Computed values

DFT (PBE) gives Li1 P1 Se2 (Cc, #9) a hole mass (harmonic mean over directions) of 0.581 m_e, a shear modulus (Hill average) of 13.53 GPa, a Young's modulus (Hill average) of 32.92 GPa, a highest zone-centre vibration of the computed cell of 385.7 cm⁻¹, a Poisson's ratio (Hill average) of 0.217 and a longitudinal speed of sound in a polycrystal of 3.181 km/s.

GW (G0W0 from PBE) gives w-BN (P63mc) a theoretical band gap of 6.72 eV. Measurements on BN (hexagonal, P63/mmc) find a band gap of 6.5 eV (approximate).

PET-OMat-S (machine-learned potential) gives rutile TiO2 (P42/mnm, #136) (biaxially strained by -3% in the (001) plane, cell otherwise fixed) a lowest optical phonon at the zone centre (negative if imaginary) of 57.99 cm⁻¹.

DFT (PBEsol) gives Hg7 Mg1 S6 Se2 (P3m1, #156) an energy of formation of -0.33 eV per atom.

DFT-LDA predicts that cubic perovskite AlLaO3 (+3% uniaxial strain parallel to [110]) has an energy relative to the unstrained cell of 10.12 meV/atom, a uniaxial stress, positive in tension of 10.41 GPa and a hole mass (harmonic mean over directions) of 0.866 m_e.

DFT (PBE) predicts that Ba1 Ca1 O6 Zr2 (Imm2, #44) (-2.25% uniaxial strain parallel to [100]) has an energy relative to the unstrained cell of 4.994 meV/atom and a uniaxial stress, positive in tension of -4.820 GPa.

DFT-LDA predicts that cinnabar-type HgTe (-2.25% uniaxial strain parallel to [1-100]) has a volume of 28.6 Å³ per atom. Experimentally, unstrained HgTe (F-43m) has a volume of 34.01 Å³/atom (diffraction).

DFT-LDA gives La1 Li4 Rb1 (P6/mmm, #191) (remark: without LO-TO splitting) a top optical phonon of 313 cm⁻¹.

GFN1-xTB (tight binding) gives fluorite-type CoSi2 (Fm-3m, #225) a longitudinal speed of sound in a polycrystal of 7.045 km/s, a transverse speed of sound in a polycrystal of 3.046 km/s and an elastic Debye temperature of 428.4 K. When it is measured, the Debye temperature is 520 K (calorimetric, low-temperature specific heat).

RPBE predicts that CdHgTe2 (P-6m2) (at 0.5 GPa) has a mean Fermi velocity of 2.770 10⁵ m/s.

PBE+D3(BJ) gives CuPt-ordered In0.5Ga0.5P a volume of 23.3 Å³ per atom.

SevenNet-0 (machine-learned potential) predicts that CGe4Si7 (Cm) has an elastic Debye temperature of 370.6 K.

rigid-ion Morse (force field) predicts that CoNiTi2O6 (R3) (+2.25% shear strain between [1-100] and [11-20]) has an energy relative to the unstrained cell of 1.638 meV/atom and a shear stress of 2.222 GPa.

DFT (PBE) predicts that rhombohedral BiFeO3 (biaxially strained by +1% in the (0001) plane, cell otherwise fixed) has a theoretical band gap of 1.06 eV.

r2SCAN meta-GGA predicts that CsCl-type LiHg (Pm-3m, #221) has a density of states within about 0.2 eV of the Fermi level of 0.290 states/eV per atom, a mean Fermi velocity of 12.44 10⁵ m/s, a shear modulus (Hill average) of 18.24 GPa, a Young's modulus (Hill average) of 46.80 GPa, an elastic constant C11 of 47.96 GPa and an elastic constant C12 of 29.92 GPa.

DFT (PBEsol) gives Nb1 O4 Sc1 (P-4m2, #115) (remark: doubtful) a mean electron mass of 0.60 electron masses.